DFT results

Calculations on H1 N1 Zr1 (space group P4_2/mmc, #131) with r2SCAN meta-GGA yield an average volume per atom of 10.6 Å^3/atom. With TPSS, we obtain for SnGe3Si6 (space group I-4m2) an average volume per atom of 22.6 Å^3/atom. With r2SCAN meta-GGA, we obtain for Al3 In3 Rh2 (space group Pmc2_1, #26) (at 2 GPa) an average volume per atom of 18.0 Å^3/atom. With r2SCAN meta-GGA, we obtain for Cu1 Rh1 (space group I4_1/amd, #141) an average volume per atom of 12.8 Å^3/atom. Calculations on Al2 Co1 O8 S1 (space group Cmmm, #65) (+0.8% biaxial strain in the (001) plane) with HSE06 hybrid DFT yield an average volume per atom of 8.4 Å^3/atom. With DFT (PBEsol), we obtain for Ga4 In1 P3 Sb2 (space group Imm2, #44) (-0.8% uniaxial strain along [001]) an average volume per atom of 24.2 Å^3/atom. Calculations on Ba1 F1 P1 Ru1 (space group P4/nmm, #129) (-1% uniaxial strain along [100]) with PET-MAD-S 1.6 (machine-learned potential) yield an average volume per atom of 19.5 Å^3/atom. With HSE06 hybrid DFT, we obtain for pyrite-type platinum pernitride (+0.5% uniaxial strain along [001]) an average volume per atom of 9.2 Å^3/atom. With r2SCAN meta-GGA, we obtain for In7 P5 Sb2 (space group R3m, #160) an average volume per atom of 28.3 Å^3/atom. Calculations on bismuth selenoiodide (space group P2_1/m, #11) (+1% biaxial strain in the (100) plane) with SevenNet-l3i5+D3(BJ) (machine-learned potential) yield an average volume per atom of 34.9 Å^3/atom. As measured, unstrained BiSeI (Pnma) has a volume of 32.34 Å³/atom (293 K, diffraction). Calculations on O1 Ti3 (space group R32, #155) (at 2 GPa) with GFN1-xTB (tight binding) yield an average volume per atom of 13.8 Å^3/atom. As measured, O1 Ti3 (P-31c) at ambient pressure has a volume of 13.72 Å³/atom (diffraction). With DFT (PBEsol), we obtain for Fe2Mn (space group Immm) (remark: not the ground state; doubtful) an average volume per atom of 10.3 Å^3/atom. With r2SCAN meta-GGA, we obtain for ZrNb2VN4 (space group P2/m) (spins alternating (010) planes) an average volume per atom of 10.8 Å^3/atom. Calculations on Mo2 Ru1 Ti2 (space group I4/mmm, #139) (+2.4% uniaxial strain along [100]) with MACE-MPA-0 (machine-learned potential) yield an average volume per atom of 15.7 Å^3/atom. With HSE06 hybrid DFT, we obtain for Mg1 P1 Sb1 Sn1 (space group I2_12_12_1, #24) an average volume per atom of 29.3 Å^3/atom. With SevenNet-0 (machine-learned potential), we obtain for Al4 Co1 Mn8 Ni3 (space group P-43m, #215) (+1.6% uniaxial strain along [110]) an average volume per atom of 12.1 Å^3/atom.